Computed values

| Formula | Symmetry | System | Method | Remark | E_vac − EF [eV] | measured |
|---|---|---|---|---|---|---|
| ordered In₀.₅Ga₀.₅Te | R3̄m, #166 | (112̄0) slab, d_slab = 8.3 Å | MS2 | - | 4.62 | - |
| 3R-niobium disulfide | - | freestanding sheet, 1 ML | rev-vdW-DF2 | - | 6.25 | - |
| δ′-dititanium nitride | I4₁/amd, #141 | (0 0 1) slab, d_slab = 6.7 Å | BLYP | - | 3.23 | - |
| PdNiGe2 | P21/m | (010) surface, 7.0 Å film | LDA | - | 4.81 | - |
| NiPt₂Pd | Pmmm, #47 | (1 1 0) slab, d_slab = 4.5 Å | PBE | - | 5.35 | - |
| PdTeSe | P3m1, #156 | (112̄0) slab, d_slab = 9.9 Å | PBE | - | 4.60 | - |
| CuAl2-type RhZr₂ | - | (1 0 1) slab, d_slab = 8.4 Å | r2SCAN | - | 3.69 | - |
| Pt | Fm-3m | (110) surface, 7.0 Å film | PBE | - | 5.07 | work function = 5.4 eV ((110) face) |
| ordered Hf₀.₅Ti₀.₅Te₅ | Amm2, #38 | freestanding sheet, 1 ML | PBE+D3(BJ) | - | 4.44 | - |
| CrF2 | P21/c | (001) surface, 11.8 Å film | PBEsol | - | 4.44 | - |
| natroxalate (NaCO₂) | - | (0 0 1) slab, d_slab = 20.8 Å | r2SCAN | doubtful | 4.53 | - |
| NiCoSi₂ | P2₁, #4 | (0 0 1) slab, d_slab = 8.8 Å | PW91 | - | 4.57 | - |